First-principles data

We ran hybrid DFT (HSE06) on BiSn3Cu4 in Pmm2, no. 25 and found that its density of states within about 0.4 eV of the Fermi energy is 0.322 states/eV per atom.
When a S_{N} center (site 2 of 2) in orthorhombic beryllium silicon nitride (site fraction 1/32) is calculated with HLE16, the M_tot per cell is 0.997 μB and the maximum local spin moment is 0.190 μB.
When Ga2Te2S3 in C2/m, no. 12 is calculated with r2SCAN+D3(BJ) (remark: doubtful: the cell and its end members may not have kept one structure), the energy relative to the composition-weighted average of Ga2Te5 and Ga2S5 in their C2/m forms is -3.803 meV/atom.
We ran optB88-vdW on a thin (001)-oriented layer of In2ZnSc (~7 Å slab cut parallel to the {0001} planes of the hexagonal parent structure) (remark: doubtful) and found that its density of states within about 0.2 eV of the Fermi energy is 0.700 states/eV per atom.
We ran DFT (PBEsol) on Cd substituting for Ru in B2 RuAl in Pm-3m (1 in 16) and found that its ΔE_sub is 0.93 eV.
We ran DFT (PBEsol) on ZnMgSiGeP4 in I-4, no. 82 and found that its incompressibility is 80 GPa.
When a (110)-oriented surface of In2Pd3Sb in Cmcm, no. 63 (thickness t = 12.2 Å) is calculated with SOGGA (remark: doubtful: it includes the strain energy of another functional's geometry), the surface energy σ is 1.10 J m⁻².
We ran rVV10 on a neutral Va_{F} center (site 1 of 6) in Rh2BaF12 in P-1, no. 2 (30-atom host supercell) and found that its calculated energy of the lowest unoccupied state relative to the highest occupied state is 0.000 eV.
When NbTa2CN2 in P3m1, no. 156 is calculated with optB86b-vdW, the density of states within about 0.4 eV of the Fermi energy is 0.420 states/eV per atom.
We ran r2SCAN+rVV10 on a Br_{Se} center (site 3 of 3) in Sc6BSe5 in C2/m, no. 12 (site fraction 1/15) and found that its ΔE_sub is 1.10 eV.
We ran DFT (PBEsol) on In substituting for Cu (site 2 of 2) in SrCaCu2F8 in I-4 (1 in 8) and found that its M_tot per cell is 6 μB and its maximum local spin moment is 0.700 μB.
We ran r2SCAN+rVV10 on a Ca_{Na} center in HfAg3NaS4 in P-43m, no. 215 (site fraction 1/4) and found that its ΔE_sub is -0.17 eV.
When Al3Rh2Fe in P4/mmm, no. 123 is calculated with DFT (PBEsol), the density of states within about 0.2 eV of the Fermi energy is 0.562 states/eV per atom.
We ran hybrid DFT (HSE06) on Ir2Sb2SeS in P21, no. 4 and found that its calculated bandgap energy is 2.03 eV.
When Au2RbPSe4 in I222, no. 23 is calculated with hybrid DFT (HSE06), the volume is 30.9 Å³ per atom.
When Ir substituting for Zn in wurtzite-stannite Cu2ZnGeS4 in Pmn21 (1 in 4) is calculated with DFT (r2SCAN), the ΔE_sub is 3.15 eV.
When a (010)-oriented surface of BaHOCl in Pnma, no. 62 (thickness t = 4.8 Å) is calculated with DFT (r2SCAN), the electron affinity is 1.00 eV.
We ran r2SCAN+rVV10 on a (100)-oriented surface of NiHf3Ge2 in Pnma, no. 62 (thickness t = 10.6 Å) and found that its density of states within about 0.2 eV of the Fermi energy is 0.614 states/eV per atom.
When a (010)-oriented surface of PbLi2GeS3Se in Cm, no. 8 (thickness t = 9.2 Å) is calculated with DFT (PBEsol), the surface energy σ is 0.39 J m⁻².
We ran DFT (PBEsol) on a Re_{Ti} center in 1T-titanium diselenide in P-3m1, no. 164 (11.1% Re-doped) and found that its density of states within about 0.4 eV of the Fermi energy is 0.453 states/eV per atom and its spin polarisation near the Fermi level is -0.72 %.
When a (110)-oriented surface of AuPd4Nb5 in P4/mmm, no. 123 (thickness t = 7.9 Å) is calculated with DFT (PBEsol), the vacuum work function is 4.34 eV.
When Zn2CaSrSi2 in P-3m1, no. 164 is calculated with DFT (r2SCAN), the cell length a is 4.237 angstrom and the cell parameter along the c axis is 8.642 angstrom.
When an Ag_{Fe} center (site 2 of 2) in beta-iron disilicide (site fraction 1/8) is calculated with DFT (r2SCAN), the ΔE_sub is 3.85 eV.
When Pb substituting for In in Nb3In in Pm-3n (1 in 8) is calculated with OFR2, the ΔE_sub is 0.34 eV.
When Pb substituting for As in LaPtAs in P63/mmc (1 in 12) is calculated with hybrid DFT (HSE06), the density of states within about 0.4 eV of the Fermi energy is 0.171 states/eV per atom.
We ran SevenNet-l3i5 (machine-learned potential) on Ga3Ni4Mg in R-3m, no. 166 and found that its elastic stiffness constant C44 is 15.29 GPa, its ν_VRH is 0.437, its longitudinal wave velocity of the polycrystalline aggregate is 4.588 km/s, its vt (polycrystal) is 1.539 km/s and its θD^el is 223.6 K.
When a neutral Ga_{Nb} center in Al3Ga3Nb2 in P-4m2, no. 115 (32-atom host supercell) is calculated with BEEF-vdW, the calculated energy of the lowest unoccupied state relative to the highest occupied state is 0.000 eV.
We ran HSE12s on an ultrathin sheet of Sb2SeTe2 in P21/m, no. 11 (2 ML) and found that its calculated bandgap energy is 0.77 eV. In experiments on bulk Sb2SeTe2 (R-3m), the band gap is 0.34 eV (296 K, optical transmission).
When PoO2 (polonium dioxide) in Fm-3m, no. 225 is calculated with DFT (r2SCAN), the cell length a is 5.453 angstrom. Measurements on PoO2 (Fm-3m) find a = 5.626 Å (α, cubic fluorite type, 83 K).
When Se substituting for P (site 1 of 3) in In6N2P3As in P3m1 (1 in 9) is calculated with DFT (PBEsol), the ΔE_sub is -0.59 eV.
When Ge substituting for Sn in K2TaSnO6 in Fm-3m (1 in 4) is calculated with hybrid DFT (HSE06), the density of states within about 0.4 eV of the Fermi energy is 0.390 states/eV per atom.
We ran DFT (PBEsol) on an In_{Fe} center in full-Heusler Fe2MnSi (12.5% In-doped) and found that its cell length a is 5.654 angstrom, its avg. dopant–NN distance (8 neighbors) is 2.573 angstrom and its relative variation of the volume per atom is 7.481 %.